Relaxed structures from a DFT study of interstitial Au in CaF2 (Fm-3m)

They can include metastable forms and reference structures, such as a clean host or a free molecule. Learned potentials proposed many of the starting structures, and made any amorphous part.

A periodic cell (AuCa20F40, charge -1), relaxed in r2SCAN with forces of up to 0.30 eV/Å left:
61
Lattice="-2.7192 5.4383 8.1575 8.1575 5.4383 2.7192 -8.1575 5.4383 -2.7192" pbc="T T T"
F -6.936 6.386 -1.115
Ca -2.822 2.704 0.029
Ca -5.32 5.349 0.048
Ca -2.827 8.185 0.001
Ca -0.045 10.862 0.053
F -2.405 5.048 0.279
Ca -7.92 7.929 0.356
Au -0.092 3.365 0.639
F 1.341 6.58 1.32
F 1.366 9.307 1.334
F -4.088 6.829 1.393
F 4.041 6.762 1.398
F -1.347 6.972 1.423
F -4.057 9.522 1.387
F -1.364 9.498 1.366
F -4.167 3.932 1.49
F -6.658 6.604 1.582
F 2.29 3.138 2.295
Ca -2.708 5.449 2.588
Ca 0.027 8.133 2.747
Ca -2.74 10.831 2.746
Ca 2.712 5.329 2.755
Ca -5.405 8.144 2.758
F -1.339 4.031 3.923
F -9.53 9.49 4.049
F -4.106 9.469 3.995
F -1.353 6.741 4.101
F 1.327 6.744 4.082
F 3.987 6.732 4.096
F 6.602 6.67 4.078
F -4.021 6.782 4.056
F 1.354 9.441 4.088
F -1.341 9.477 4.062
F -1.34 12.148 4.142
F -4.068 12.218 4.067
F -6.825 9.493 4.153
F 1.311 4.094 4.321
Ca -2.721 13.668 5.35
Ca -2.661 8.151 5.441
Ca -5.457 10.858 5.449
Ca -0.038 5.435 5.492
Ca 2.689 8.08 5.475
Ca 0.04 10.779 5.497
F -3.743 9.848 6.383
F -4.215 12.518 6.645
F -1.137 9.423 6.74
F -1.372 12.276 6.728
F 1.336 6.771 6.819
F -4.124 6.914 6.762
F -6.815 9.416 6.752
F 1.457 9.484 6.823
F 4.117 9.541 6.782
F -6.826 12.155 6.777
F -1.359 6.741 6.88
F 1.366 12.219 6.86
Ca -2.967 11.264 7.97
Ca 2.782 10.914 8.146
Ca -0.003 13.526 8.162
Ca 0.048 8.126 8.257
F 1.501 9.594 9.432
F 4.13 9.615 9.511

A periodic cell (AuCa20F40, charge -1), relaxed in r2SCAN with forces of up to 0.12 eV/Å left:
61
Lattice="-2.7192 5.4383 8.1575 8.1575 5.4383 2.7192 -8.1575 5.4383 -2.7192" pbc="T T T"
F -4.152 6.797 -1.356
F -4.083 4.096 -1.118
Ca -5.521 5.42 0.048
Ca -0.043 5.411 0.047
Ca -2.779 8.111 -0.004
Ca -2.764 2.757 0.055
F 1.162 1.647 1.312
F -6.797 6.782 1.319
F -1.618 9.481 1.342
F -1.368 4.099 1.399
F 4.113 4.058 1.39
F 1.38 4.208 1.369
F 4.171 6.694 1.39
F -4.113 6.774 1.356
F -1.38 6.797 1.353
F 1.387 6.943 1.359
F -4.173 9.48 1.373
F -4.097 4.052 1.464
F 0.604 10.182 2.116
Ca -2.787 5.454 2.71
Ca 2.731 5.452 2.722
Ca -5.514 8.104 2.718
Ca -0.051 8.172 2.744
Ca -2.785 10.857 2.764
Ca -0.047 2.76 2.879
Ca 7.816 5.589 2.965
F -8.27 8.394 2.976
F -1.492 4.169 4.041
F 1.409 4.152 4.042
F -1.408 6.802 4
F 1.334 6.81 4.03
F -4.08 6.781 4.103
F 4.028 6.769 4.102
F -3.997 9.549 4.072
F -1.376 9.472 4.092
F -1.401 12.15 4.078
F 6.608 6.932 4.238
F -4.047 12.233 4.17
F 1.429 9.428 4.273
F -6.276 8.986 4.586
Au -8.76 10.191 5.208
Ca -0.023 5.438 5.286
Ca -2.769 8.182 5.425
Ca -0.018 10.807 5.371
Ca 2.736 8.085 5.519
Ca -5.438 10.826 5.518
Ca -2.574 13.549 5.482
F -1.311 6.956 6.593
F 1.436 6.576 6.723
F 1.508 11.838 6.69
F -4.112 6.831 6.84
F -1.38 9.523 6.814
F -1.449 12.049 6.836
F -4.11 12.241 6.832
F 1.383 9.321 6.907
F -4.082 9.505 6.851
F 4.104 9.458 6.857
Ca 0.205 13.12 7.953
Ca -0.066 8.13 8.147
Ca 2.812 10.759 8.185
F 4.222 9.5 9.564

A periodic cell (AuCa39F78, charge +2, atomic moments summing to 1 μB), relaxed in r2SCAN:
118
Lattice="-8.1575 5.4383 8.1575 -8.1575 -8.1575 5.4383 8.1575 5.4383 8.1575" pbc="T T T"
F -1.361 -1.42 1.358
Ca -2.718 0.021 2.731
F -4.096 -4.071 4.097
F -4.069 -1.357 4.065
F -1.352 -1.354 4.069
F 1.373 1.346 4.085
F -4.066 1.369 4.076
F -1.359 1.35 4.087
Ca -2.713 -2.688 5.441
Ca -5.404 0.004 5.41
Ca -0.011 0.009 5.431
Ca 2.693 2.749 5.403
Ca -5.466 -5.446 5.467
Ca -2.72 2.689 5.484
F -6.8 -6.818 6.805
F -6.799 -4.095 6.806
F -4.069 -4.077 6.776
F -6.739 -1.4 6.76
F -4.056 -1.358 6.789
F -1.326 -1.355 6.793
F -6.782 1.359 6.776
F -4.088 1.351 6.81
F -1.359 1.355 6.809
F 1.331 1.388 6.798
F -6.811 4.063 6.806
F -4.086 4.07 6.819
F -1.372 4.085 6.814
F 1.359 4.079 6.805
F 4.044 4.137 6.757
Ca -5.4 -2.749 8.146
Ca -7.911 -0.061 8.111
Ca -8.132 -5.479 8.162
Ca -2.719 -0.001 8.157
Ca -5.43 2.727 8.167
Ca -0.038 2.748 8.168
Ca -2.727 5.408 8.2
F -9.654 1.215 9.378
F -6.797 -4.079 9.509
F -4.065 -4.085 9.502
F -9.507 -1.413 9.524
F -6.768 -1.388 9.517
F -4.08 -1.356 9.505
F -1.351 -1.354 9.504
F -6.86 1.359 9.524
F -4.108 1.354 9.519
F -1.382 1.355 9.524
F -6.801 4.074 9.522
F -1.369 4.076 9.538
F 1.361 4.093 9.508
F 4.06 4.121 9.511
F -9.482 -4.138 9.559
F 1.301 1.398 9.554
F -4.087 4.066 9.558
Ca -2.718 -2.69 10.832
Ca 0.028 5.444 10.848
Ca -8.13 -2.75 10.912
Ca -5.425 -0.009 10.884
Ca -0.035 -0.005 10.905
Ca -2.725 2.687 10.873
Ca -8.124 2.763 10.909
Ca 2.69 2.757 10.903
Ca -5.446 5.438 10.87
Ca -10.922 -0.045 11.123
F -4.08 -1.351 12.229
F -1.372 -1.371 12.239
F -6.809 -1.347 12.231
F 1.364 1.35 12.237
F -9.51 1.37 12.178
F -6.805 1.358 12.226
F -4.085 1.354 12.246
F -6.789 4.079 12.248
F -1.341 4.071 12.215
F 1.357 4.088 12.234
F -4.076 6.816 12.211
F -1.325 6.832 12.185
F 1.371 6.803 12.231
F -12.27 -1.394 12.287
F -9.519 -1.379 12.261
F -1.369 1.357 12.25
F -4.085 4.068 12.296
Ca -2.672 5.482 13.35
Ca -16.308 -2.716 13.594
Ca -5.463 -2.679 13.592
Ca -8.15 -0.001 13.604
Ca -2.719 -0.021 13.585
Ca -5.47 2.674 13.564
Ca 0.031 2.68 13.568
Ca 0.028 8.186 13.555
F -9.516 -1.358 14.947
F -9.511 1.371 14.915
F -6.732 4.079 14.949
F -4.09 6.848 14.948
F -1.371 6.789 14.909
F -1.36 9.53 14.924
F -12.239 -1.362 14.964
F -1.358 -1.391 14.954
F -6.796 -1.34 14.951
F -4.08 -1.328 14.958
F -1.339 1.319 14.96
F -6.794 1.362 14.952
F -4.076 1.418 14.957
F -1.304 4.063 14.952
F -3.939 4.219 15.094
Ca -10.869 0.03 16.272
Ca -5.446 -0.003 16.318
Ca -8.165 2.711 16.304
Au -2.719 5.437 16.314
Ca -2.778 8.401 16.262
Ca -2.66 2.475 16.368
Ca -5.683 5.499 16.361
F -4.077 1.346 17.707
F -9.51 1.368 17.653
F -6.784 1.375 17.666
F -6.812 4.079 17.698
F -4.068 4.09 17.721
F -4.13 6.817 17.676
Ca -5.466 2.69 19.074
F -6.81 4.073 20.4

A periodic cell (AuCa39F78, charge +2, atomic moments summing to 1 μB), relaxed in r2SCAN:
118
Lattice="-8.1575 5.4383 8.1575 -8.1575 -8.1575 5.4383 8.1575 5.4383 8.1575" pbc="T T T"
F -1.355 -1.36 1.358
Ca -2.687 -0.039 2.695
F -4.079 -4.077 4.079
F -1.364 -1.369 4.077
F -4.074 -1.315 4.106
F -1.368 1.334 4.054
F 1.358 1.356 4.061
F -4.139 1.49 4.208
Ca -5.438 -5.433 5.435
Ca -2.707 -2.74 5.443
Ca 0.027 -0.02 5.421
Au -5.438 2.72 5.438
Ca -2.452 2.718 5.444
Ca 2.72 2.719 5.438
Ca -5.441 -0.239 5.562
F -6.739 3.947 6.669
F -4.127 3.962 6.668
F -6.796 -6.804 6.775
F -6.789 -4.1 6.795
F -4.091 -4.095 6.797
F -1.366 -1.348 6.784
F -1.313 1.347 6.809
F 1.358 1.374 6.781
F -1.362 4.102 6.829
F 1.36 4.081 6.815
F 4.083 4.082 6.817
F -6.819 -1.434 6.858
F -4.058 -1.428 6.856
F -6.822 1.279 6.873
F -4.039 1.29 6.869
Ca -8.131 -5.436 8.137
Ca -5.44 -2.767 8.213
Ca -8.192 -0.039 8.203
Ca -2.682 -0.038 8.204
Ca 0.03 2.716 8.18
Ca 2.72 5.42 8.176
Ca -5.435 2.606 8.393
F -9.477 -4.069 9.508
F -6.805 -4.094 9.537
F -4.076 -4.092 9.535
F -9.525 -1.372 9.535
F -6.794 -1.371 9.55
F -1.35 -1.37 9.533
F -9.522 1.363 9.515
F -1.35 1.362 9.518
F 1.372 1.376 9.518
F -6.808 4.067 9.453
F -4.066 4.067 9.458
F -1.361 4.078 9.515
F 1.362 4.085 9.543
F 4.079 4.086 9.541
F -4.083 -1.37 9.55
F -6.816 1.314 9.582
F -4.055 1.312 9.58
Ca -8.133 -2.701 10.895
Ca -2.745 -2.698 10.895
Ca -10.863 0.025 10.873
Ca -5.438 -0.04 10.936
Ca -0.01 0.022 10.873
Ca -8.176 2.712 10.89
Ca -2.697 2.711 10.89
Ca 2.72 2.714 10.88
Ca -0.03 5.401 10.853
Ca -5.438 5.456 10.858
F -12.23 -1.396 12.212
F -9.522 -1.35 12.236
F -1.354 -1.349 12.238
F -9.523 1.361 12.238
F -6.802 1.359 12.237
F -4.074 1.359 12.238
F -1.353 1.359 12.236
F 1.361 1.358 12.237
F -6.798 4.086 12.184
F -4.076 4.086 12.181
F -1.354 4.07 12.236
F -4.077 6.796 12.22
F -1.358 6.773 12.206
F -6.8 -1.368 12.292
F -4.078 -1.367 12.291
F 1.355 4.116 12.26
F 1.406 6.917 12.365
Ca -5.438 2.759 13.537
Ca -10.845 -2.682 13.62
Ca -0.03 -2.68 13.621
Ca -8.178 0.008 13.583
Ca -2.7 0.007 13.584
Ca -0.012 2.695 13.6
Ca -2.744 5.418 13.578
Ca -0.267 8.159 13.59
F -12.237 -1.367 14.928
F -6.82 1.408 14.893
F -4.059 1.406 14.891
F -6.793 4.09 14.923
F -4.081 4.089 14.924
F -1.349 4.09 14.94
F -4.071 6.811 14.934
F -9.515 -1.358 14.958
F -1.362 -1.359 14.958
F -6.808 -1.348 15.013
F -4.067 -1.347 15.02
F -9.525 1.357 14.955
F -1.354 1.355 14.957
F -1.398 6.787 14.965
F -1.35 9.543 14.981
Ca -5.44 0.113 16.079
Ca -10.906 0.003 16.292
Ca -8.193 2.758 16.27
Ca -2.683 2.757 16.27
Ca -5.436 5.486 16.259
Ca -2.745 8.155 16.335
F -6.833 1.432 17.604
F -4.051 1.439 17.6
F -6.816 4.149 17.617
F -4.054 4.154 17.615
F -9.562 1.374 17.664
F -4.087 6.817 17.677
Ca -5.432 2.959 18.91
F -6.801 4.034 20.367

A periodic cell (AuCa20F40, atomic moments summing to 0.8 μB), relaxed in r2SCAN:
61
Lattice="-2.7192 5.4383 8.1575 8.1575 5.4383 2.7192 -8.1575 5.4383 -2.7192" pbc="T T T"
F -6.792 6.8 -1.37
F -4.077 4.079 -1.34
F -4.073 6.804 -1.342
Ca -2.688 2.748 -0.037
Ca -5.437 5.443 -0.015
Ca -2.687 8.139 -0.039
F -3.979 9.423 1.245
F -4.073 4.107 1.345
F -1.36 4.084 1.349
F 1.352 4.084 1.321
F -6.792 6.773 1.335
F -4.068 6.774 1.346
F 1.348 6.798 1.32
F -1.329 9.523 1.331
F 1.369 9.519 1.349
F -1.36 6.801 1.35
Ca 2.723 5.443 2.602
Ca -0.022 2.701 2.674
Ca -2.721 5.439 2.703
Ca -5.435 8.046 2.703
Ca -0.021 8.187 2.68
Ca -2.605 10.878 2.705
F 1.263 3.984 3.969
F 6.828 6.796 4.048
F 1.262 6.896 3.968
F 4.18 6.896 3.964
F -1.389 4.079 4.062
F -4.083 6.773 4.073
F -1.388 6.801 4.06
F -9.537 9.523 4.079
F -1.322 9.518 4.065
F 1.371 9.547 4.056
F -1.321 12.241 4.063
F -6.89 9.424 4.166
F -3.975 9.424 4.161
F -3.974 12.336 4.16
Ca -0.105 5.441 5.423
Au 2.721 5.442 5.426
Ca -2.689 8.133 5.447
Ca 2.723 8.272 5.426
Ca 0.005 10.879 5.431
Ca -5.434 10.877 5.529
Ca -2.689 13.622 5.452
F -4.077 6.799 6.785
F -1.381 6.796 6.799
F -4.061 9.521 6.808
F -1.356 9.518 6.785
F 1.357 9.546 6.784
F 4.077 9.546 6.793
F -4.064 12.236 6.808
F -1.356 12.236 6.785
F 1.362 12.213 6.784
F 1.267 6.898 6.886
Ca -2.713 5.438 8.144
Ca -2.718 10.878 8.145
Ca 2.725 10.876 8.148
Ca -0.024 8.182 8.168
Ca -0.023 13.572 8.165
F 1.36 9.514 9.473
F 4.082 9.52 9.502
F 1.364 12.242 9.47

A periodic cell (AuCa20F40, charge +3), relaxed in HSE06 with forces of up to 0.22 eV/Å left:
61
Lattice="-2.7192 5.4383 8.1575 8.1575 5.4383 2.7192 -8.1575 5.4383 -2.7192" pbc="T T T"
Ca -8.052 5.47 -2.646
F -6.737 6.838 -1.267
Ca -5.277 5.473 -0.131
Ca -2.674 2.779 -0.044
Ca -2.675 8.165 -0.038
Ca -0.012 5.472 0.235
F -1.274 9.508 1.31
F -3.995 9.571 1.298
F -4.151 4.097 1.359
F -1.423 4.116 1.369
F 1.354 4.108 1.404
F -6.832 6.771 1.361
F -4.154 6.848 1.368
F -1.423 6.822 1.368
F 1.354 6.836 1.409
F 1.417 9.544 1.477
Ca -2.589 10.908 2.455
Ca -0.048 2.809 2.712
Ca -2.778 5.47 2.709
Ca 2.741 5.464 2.681
Ca -0.048 8.13 2.714
Ca -5.252 8.388 2.728
F 4.167 6.81 4.001
F 6.884 6.867 4.033
F -1.362 9.514 4.039
F 1.419 4.057 4.089
F -1.353 4.173 4.072
F -4.161 6.822 4.105
F -1.352 6.778 4.071
F 1.426 6.843 4.087
F -6.72 9.521 4.079
F -9.44 9.589 4.123
F -3.908 9.619 4.113
F -3.916 12.18 4.1
F -1.374 12.326 4.051
F 1.333 9.516 4.168
Ca 0.081 5.469 5.43
Ca 2.91 7.986 5.435
Ca -5.505 10.915 5.419
Ca -2.317 10.908 5.441
Ca -2.666 7.941 5.463
Au 1.192 10.91 5.459
Ca -2.663 13.876 5.461
F -3.958 9.611 6.716
F -3.955 12.217 6.708
F 1.32 12.299 6.748
F -1.282 6.781 6.834
F 1.434 6.895 6.8
F -6.729 9.544 6.771
F -1.4 9.493 6.847
F 3.996 9.542 6.816
F 1.317 9.605 6.834
F -6.726 12.272 6.776
F -4.02 6.816 6.851
F -1.397 12.309 6.859
Ca -0.051 8.163 8.215
Ca -0.053 13.655 8.219
Ca 2.822 10.906 8.354
F 1.383 12.281 9.447
F 1.388 9.529 9.473
F 4.14 9.566 9.567

A periodic cell (AuCa20F40, charge +2, net moment 1 μB), relaxed in HSE06:
61
Lattice="-2.7192 5.4383 8.1575 8.1575 5.4383 2.7192 -8.1575 5.4383 -2.7192" pbc="T T T"
Ca -8.071 5.47 -2.677
F -6.751 6.829 -1.329
Ca -5.341 5.47 -0.076
Ca -2.683 2.777 -0.027
Ca -2.682 8.164 -0.027
Ca 0.012 5.47 0.239
F -6.75 6.918 1.305
F -1.294 9.524 1.31
F -4.016 9.554 1.334
F -4.087 4.098 1.357
F -1.381 4.109 1.367
F 1.371 4.105 1.41
F 4.102 4.099 1.373
F -4.088 6.843 1.357
F -1.382 6.83 1.366
F 1.37 6.836 1.41
F 4.102 6.839 1.372
F 1.406 9.551 1.391
Ca -2.627 10.908 2.469
Ca -0.01 2.775 2.724
Ca -2.753 5.47 2.7
Ca 2.743 5.47 2.714
Ca -0.009 8.165 2.724
Ca -5.318 8.311 2.728
F 6.864 6.854 4.03
F -1.387 9.51 4.038
F 1.41 9.456 4.026
F -1.391 12.314 4.041
F 1.414 4.111 4.094
F -1.337 4.159 4.064
F -4.103 6.817 4.089
F -1.337 6.785 4.063
F 1.414 6.825 4.094
F 4.142 6.825 4.052
F -6.734 9.547 4.08
F -9.454 9.586 4.093
F -3.935 9.614 4.125
F -3.938 12.196 4.122
Ca 0.078 5.47 5.425
Ca -2.675 7.942 5.446
Ca 2.839 8.066 5.446
Ca -5.517 10.909 5.429
Ca -2.329 10.908 5.443
Ca -2.675 13.875 5.445
Au 1.057 10.908 5.457
F -3.96 9.61 6.724
F -3.959 12.211 6.721
F -4.042 6.814 6.824
F -1.297 6.789 6.811
F 1.422 6.834 6.8
F -6.743 9.549 6.788
F 4.053 9.557 6.807
F -6.742 12.267 6.789
F -1.408 9.501 6.85
F 1.397 9.459 6.894
F -1.405 12.311 6.853
F 1.399 12.361 6.892
Ca -0.021 8.172 8.197
Ca -0.021 13.643 8.197
Ca 2.76 10.908 8.289
F 4.116 9.567 9.543

A periodic cell (AuCa20F40, charge +1), relaxed in HSE06:
61
Lattice="-2.7192 5.4383 8.1575 8.1575 5.4383 2.7192 -8.1575 5.4383 -2.7192" pbc="T T T"
F -6.807 6.786 -1.386
F -4.094 6.791 -1.356
F -4.094 4.075 -1.339
Ca -2.735 2.715 -0.003
Ca -5.437 5.433 -0.003
Ca -0.034 5.432 -0.003
Ca -2.736 8.153 -0.003
F -1.377 4.075 1.333
F 1.35 4.083 1.333
F -6.78 6.762 1.327
F -4.089 4.077 1.356
F 4.064 4.078 1.363
F -4.071 6.794 1.356
F -1.376 6.791 1.351
F 1.336 6.785 1.38
F 4.063 6.794 1.38
F -4.07 9.514 1.356
F -1.376 9.516 1.35
F 1.336 9.522 1.381
Ca -0.008 2.715 2.535
Ca -2.736 5.436 2.699
Ca 2.721 5.436 2.716
Ca 8.124 5.437 2.716
Au -8.175 8.153 2.716
Ca -5.272 8.154 2.725
Ca -0.038 8.153 2.696
Ca -2.736 10.871 2.699
F -1.404 4.106 4.04
F 1.38 4.105 4.047
F -1.406 12.201 4.04
F -4.071 6.785 4.083
F -1.383 6.818 4.071
F 1.347 6.817 4.068
F 4.069 6.791 4.075
F 6.781 6.793 4.052
F -9.569 9.544 4.106
F -6.785 9.544 4.111
F -4.071 9.522 4.083
F -1.383 9.489 4.071
F 1.348 9.489 4.069
F -4.119 12.224 4.068
Ca -0.017 5.622 5.436
Ca 2.723 8.153 5.413
Ca -0.016 10.685 5.436
Ca -2.917 13.592 5.426
Ca -2.756 8.153 5.458
Ca -5.454 10.875 5.453
F -4.101 6.791 6.796
F -1.38 6.818 6.802
F 1.35 6.818 6.8
F -4.101 9.516 6.796
F -1.38 9.488 6.802
F 1.351 9.489 6.8
F 4.039 9.521 6.787
F -4.118 12.232 6.796
F -1.412 12.2 6.824
F 1.372 12.202 6.83
Ca 0.007 8.153 8.175
Ca 2.703 10.871 8.172
Ca -0.026 13.592 8.336
F 4.038 9.514 9.515

A periodic cell (AuCa20F40, net moment 1 μB), relaxed in HSE06:
61
Lattice="-2.7192 5.4383 8.1575 8.1575 5.4383 2.7192 -8.1575 5.4383 -2.7192" pbc="T T T"
F -6.816 6.793 -1.404
F -4.099 6.795 -1.361
F -4.083 4.066 -1.328
Ca -2.736 2.715 -0.003
Ca -5.428 5.413 -0.023
Ca -0.043 5.413 0.017
Ca -2.735 8.154 -0.003
F -6.71 6.692 1.25
F -1.388 4.066 1.322
F 1.341 4.076 1.315
F -4.061 6.802 1.345
F -4.06 9.505 1.345
F -4.094 4.074 1.361
F 4.059 4.074 1.358
F -1.372 6.794 1.355
F 1.345 6.793 1.399
F 4.074 6.802 1.391
F -1.372 9.512 1.355
F 1.346 9.514 1.399
Ca -0.012 2.715 2.598
Ca -2.755 5.455 2.69
Ca 2.729 5.455 2.696
Ca 8.115 5.455 2.736
Au -8.174 8.153 2.716
Ca -5.336 8.154 2.72
Ca -0.021 8.153 2.712
Ca -2.755 10.851 2.69
F -1.483 4.176 3.971
F 1.449 4.175 3.969
F 6.77 6.802 4.041
F -1.484 12.131 3.971
F -4.053 6.792 4.074
F -1.369 6.828 4.07
F 1.349 6.827 4.083
F 4.064 6.794 4.08
F -4.053 9.514 4.074
F -1.369 9.479 4.07
F 1.349 9.479 4.083
F -4.137 12.231 4.078
F -9.638 9.614 4.183
F -6.707 9.614 4.181
Ca -0.016 5.561 5.436
Ca -2.739 8.153 5.441
Ca 2.707 8.153 5.43
Ca -0.016 10.746 5.435
Ca -2.854 13.592 5.432
Ca -5.435 10.894 5.462
F -4.097 6.794 6.791
F -1.382 6.827 6.788
F 1.336 6.828 6.801
F -4.097 9.512 6.791
F -1.381 9.479 6.788
F 1.336 9.479 6.801
F 4.021 9.514 6.797
F -4.129 12.24 6.807
F -1.481 12.131 6.902
F 1.45 12.131 6.9
Ca -0.011 8.153 8.158
Ca 2.723 10.851 8.181
Ca -0.021 13.592 8.273
F 4.028 9.505 9.526

A periodic cell (AuCa20F40, charge -1), relaxed in HSE06:
61
Lattice="-2.7192 5.4383 8.1575 8.1575 5.4383 2.7192 -8.1575 5.4383 -2.7192" pbc="T T T"
F -4.049 4.081 -1.322
F -6.804 6.739 -1.347
Ca -2.621 2.686 -0.098
Ca -5.441 5.422 0.018
Ca -0.079 5.438 -0.005
Ca -2.737 8.222 -0.01
F 3.938 3.897 1.314
F 1.21 3.986 1.302
F -1.447 4.07 1.339
F 1.338 6.737 1.252
F -4.106 6.821 1.327
F -6.86 6.73 1.356
F -1.377 6.758 1.414
F -1.2 9.334 1.386
F -4.129 9.36 1.413
F 1.395 9.488 1.407
F -4.183 4.256 1.508
Ca 2.618 5.226 2.55
Ca -2.529 10.666 2.569
Ca -0.056 2.686 2.746
F 5.489 5.406 2.679
Ca 8.038 5.408 2.701
Ca -2.758 5.505 2.733
Ca 0.068 8.064 2.734
Ca -5.475 8.164 2.736
F 1.099 6.493 3.853
F 1.32 3.944 4.062
F -1.388 4.06 4.071
F -1.451 6.809 4.116
F 6.934 6.825 4.125
F -4.141 6.927 4.073
F -9.51 9.526 4.092
F -1.304 9.479 4.068
F -6.799 9.612 4.09
F -4.028 9.667 4.066
F -1.464 12.178 4.067
F 1.291 9.468 4.201
Au 3.746 6.89 4.314
F -4.325 12.556 4.387
Ca -0.042 5.435 5.426
Ca -2.725 8.216 5.379
Ca -5.456 10.937 5.436
Ca -2.707 13.599 5.447
Ca -0.073 10.931 5.464
Ca 2.577 8.604 5.85
F -3.974 6.919 6.708
F 1.222 6.945 6.711
F -4.093 9.553 6.747
F -1.416 6.761 6.799
F -1.424 9.517 6.775
F -6.843 12.19 6.755
F -1.41 12.249 6.775
F 1.293 12.343 6.756
F -4.121 12.204 6.915
F 1.175 9.768 7.014
F 4.074 9.781 6.953
Ca -0.135 8.082 8.152
Ca -0.025 13.635 8.151
Ca 2.702 10.93 8.447
F 1.247 12.309 9.413
F 4.165 9.389 9.467

A periodic cell (AuCa20F40, charge +4, net moment 1 μB), relaxed in HSE06 with forces of up to 0.33 eV/Å left:
61
Lattice="-2.7192 5.4383 8.1575 8.1575 5.4383 2.7192 -8.1575 5.4383 -2.7192" pbc="T T T"
F -6.8 6.795 -1.208
Ca -5.343 5.338 -0.142
Ca -2.719 2.716 -0.019
Ca -0.041 5.456 -0.009
Ca -2.719 8.153 -0.019
F 1.363 9.512 1.17
F -4.082 4.031 1.255
F -1.398 4.141 1.259
F -4.177 6.722 1.297
F -1.402 6.824 1.319
F 1.314 6.76 1.329
F -1.428 9.548 1.341
F 1.405 4.108 1.353
F 4.118 6.728 1.422
F -4.178 9.443 1.362
F -6.971 7.019 1.672
Ca -0.057 2.869 2.375
Ca -2.756 5.459 2.62
Ca -0.05 8.238 2.616
Ca -2.824 10.807 2.642
Ca 2.761 5.414 2.688
Au -8.162 8.148 2.704
Ca 8.062 5.531 2.823
Ca -5.069 8.01 2.816
F -9.344 9.291 3.728
F -6.932 9.101 3.859
F -1.436 4.249 3.992
F 4.068 6.738 4.037
F 1.354 6.848 3.959
F -1.397 7.049 4.021
F 1.379 9.597 3.976
F -4.012 12.231 4.008
F 1.12 4.048 4.137
F -4.145 9.515 4.111
F -1.395 9.739 4.1
F -3.967 6.737 4.167
F 6.744 6.822 4.202
F -1.225 12.644 4.257
Ca -0.102 5.833 5.267
Ca 2.754 8.103 5.321
Ca -3.087 13.734 5.304
Ca -2.753 8.204 5.516
Ca -5.332 10.938 5.478
Ca 0.101 10.476 5.571
F -6.744 9.484 6.635
F 1.396 6.567 6.737
F 3.968 9.57 6.671
F -1.119 12.26 6.701
F 1.397 9.257 6.817
F -4.068 9.569 6.801
F 1.438 12.058 6.846
F -6.729 12.197 6.777
F -3.98 12.303 6.757
F -1.379 6.711 6.863
F -4.075 6.838 6.864
F -1.354 9.459 6.879
Ca 0.05 8.069 8.222
Ca 2.757 10.847 8.219
Ca 0.056 13.436 8.461
F 1.402 9.482 9.519
F 4.177 9.584 9.541

A periodic cell (AuCa20F40, charge +4, net moment 1 μB), relaxed in DD-RSH-CAM with forces of up to 0.22 eV/Å left:
61
Lattice="-2.7192 5.4383 8.1575 8.1575 5.4383 2.7192 -8.1575 5.4383 -2.7192" pbc="T T T"
F -6.808 6.798 -1.209
Ca -5.341 5.338 -0.145
Ca -2.719 2.715 -0.019
Ca -0.043 5.456 -0.006
Ca -2.719 8.153 -0.02
F -4.081 4.028 1.248
F 1.37 9.509 1.171
F -1.398 4.14 1.255
F -4.172 6.72 1.3
F -1.405 6.823 1.318
F 1.32 6.76 1.32
F -1.43 9.549 1.341
F 1.4 4.109 1.36
F 4.118 6.729 1.426
F -4.182 9.437 1.367
F -6.987 7.031 1.729
Ca -0.059 2.874 2.373
Ca -2.763 5.452 2.619
Ca -0.046 8.237 2.608
Ca -2.829 10.805 2.639
Ca 2.763 5.412 2.685
Au -8.159 8.157 2.701
Ca 8.06 5.531 2.826
Ca -5.059 8.002 2.825
F -9.33 9.275 3.673
F -6.942 9.029 3.848
F -1.451 4.276 3.989
F 4.067 6.733 4.036
F 1.355 6.844 3.956
F -1.39 7.078 4.023
F 1.384 9.588 3.977
F -4.016 12.233 4.008
F -4.14 9.512 4.11
F -1.389 9.758 4.101
F 1.059 4.036 4.154
F -3.955 6.74 4.168
F 6.745 6.826 4.196
F -1.216 12.714 4.27
Ca -0.113 5.848 5.257
Ca 2.755 8.098 5.318
Ca -3.098 13.743 5.295
Ca -2.754 8.208 5.521
Ca -5.329 10.939 5.479
Ca 0.114 10.455 5.582
F -6.744 9.481 6.643
F 1.389 6.548 6.737
F 3.954 9.567 6.671
F -1.056 12.27 6.684
F 1.391 9.229 6.815
F -4.067 9.574 6.802
F 1.449 12.032 6.847
F -6.728 12.196 6.778
F -3.974 12.307 6.752
F -1.384 6.718 6.861
F -4.076 6.84 6.871
F -1.355 9.462 6.882
Ca 0.046 8.07 8.229
Ca 2.763 10.856 8.219
Ca 0.06 13.434 8.466
F 1.405 9.484 9.519
F 4.171 9.588 9.538
